Q: What does r2SCAN+D3(BJ) give for GaInSe$_2$ (P$\bar{6}$m2) (+0.8% (0001) biaxial strain)?
A: The mean electron mass is 0.12 m_e.

Task: estimate the r2SCAN meta-GGA result for GaZn$_3$Ni$_3$As (Amm2) (lattice parameters set to Ni$_3$Zn$_3$GaSb values).
Answer: theoretical band gap 0.0 eV

Task: estimate the DFT (PBEsol) result for NiZrSi$_2$ (Pmn2$_1$) (+1% (001) biaxial strain).
Answer: theoretical band gap 0.0 eV

Task: estimate the WC result for rutile GeO$_2$ (P4$_2$/mnm) (-1.6% strain applied along the [100] axis) (remark: without LO-TO splitting).
Answer: top optical phonon 810 cm-1
In the lab, unstrained GeO2 (rutile-type, P42/mnm) shows a highest zone-centre phonon of 873 cm⁻¹ (300 K, micro-Raman spectroscopy).

Task: estimate the r2SCAN+D3(BJ) result for rhombohedral Bi.
Answer: density of states within about 0.4 eV of the Fermi level 0.145 states/eV per atom

Task: estimate the DFT (PBE) result for α-MnS (Fm$\bar{3}$m) (remark: not the ground state; without LO-TO splitting).
Answer: top optical phonon 233 cm-1
Measurements on it find a highest zone-centre phonon of 185 cm⁻¹ (rock salt, infrared reflectance).

Q: What does r2SCAN+SOC give for InPdLu (P$\bar{6}$2m) (+2% (0001) biaxial strain)?
A: The theoretical band gap is 0.0 eV.

Task: estimate the SevenNet-l3i5+D3(BJ) (machine-learned potential) result for GaInPSb (Pmm2) (+1.2% (100) biaxial strain) (remark: without LO-TO splitting).
Answer: top optical phonon 329 cm-1

Q: What does DFT (PBE) give for PtCuAl2 (P4mm)?
A: The theoretical band gap is 0.0 eV.

Q: What does SCAN give for Ga$_4$InP$_5$ (R3m) (under 1 GPa)?
A: The mean electron mass is 0.21 m_e.

Q: What does DFT (PBE) give for Al2Au (I4/mcm) (+2.25% biaxial strain in the (110) plane)?
A: The density of states within about 0.2 eV of the Fermi level is 0.357 states/eV per atom.

Task: estimate the DFT (PBEsol) result for LiSbOSe (R3m) (on the lattice of LiSbOS).
Answer: hole mass (harmonic mean over directions) 0.520 m_e